{"formula": "SnPd2U2", "sg": "P4/mbm, no. 127", "xc": "r²SCAN", "density of states within about 0.2 eV of the Fermi level [states/eV per atom]": 1.139, "spin polarisation near the Fermi level [%]": 43.49, "largest spin moment on one atom [μB]": 2.394, "experiment": "ordered moment 2 μB (for U, give or take 0.1, at 10 K, by neutron diffraction)"}
{"formula": "AlCuS2", "sg": "R-3m, no. 166", "xc": "HSE", "volume [Å³/atom]": 18.6, "experiment": "AlCuS2 (I-42d): volume 18.57 Å³/atom (diffraction)"}
{"formula": "SiC", "sg": "P-4m2, no. 115", "xc": "M06-SX", "density of states within about 0.2 eV of the Fermi level [states/eV per atom]": 0.150}
{"formula": "Nb3TiCN3", "sg": "P3m1, no. 156", "case": "uniaxial strain ε = -2.4% along [11-20]", "xc": "r²SCAN", "volume [Å³/atom]": 10.6}